## samarium cobalt silicide Sm3Co4Si16 [I4/mmm]
PBE results
heat of formation: -0.35 eV/atom

## zirconium cobalt hydride ZrCoH2 [Cmmm]
TPSS results
remark: doubtful: it includes the strain energy of another functional's geometry
heat of formation: -0.29 eV/atom

## TiNi2Al [Fm-3m]
PBEsol results
heat of formation: -0.63 eV/atom

## aluminum nitride AlN [F-43m]
PBE+D3(BJ) results
remark: doubtful: it includes the strain energy of another functional's geometry
heat of formation: -1.46 eV/atom
expt.: AlN (P63mc): formation enthalpy -318 kJ/mol, or -1.65 eV/atom (298 K, Kubaschewski thermochemical tables)